First-principles data

Y5O4(TeO3)2Cl3 (C2/m)
functional: DFT-r2SCAN
ΔEf: -2.91 eV/atom

AlMnTe4 (P2/m)
functional: r2SCAN+rVV10
ΔEf: -0.35 eV/atom

SnIrBa4 (C2/c)
functional: DFT-r2SCAN
ΔEf: -0.43 eV/atom

Cu2La3S6 (I4/mmm)
functional: DFT-r2SCAN
ΔEf: -1.74 eV/atom

α-plutonium(III) oxide
functional: DFT-r2SCAN
ΔEf: -3.44 eV/atom
experiment: Pu2O3 (P-3m1): formation enthalpy -1656 kJ/mol (298 K, assessed from high-temperature oxygen equilibrium measurements)

NiIr5Ga4 (P4/mmm)
functional: DFT-r2SCAN
ΔEf: -0.34 eV/atom

Zn3Au4 (Im-3m)
functional: DFT-r2SCAN
ΔEf: -0.17 eV/atom

SnAlSbO6 (P-31c)
functional: DFT-r2SCAN
ΔEf: -2.12 eV/atom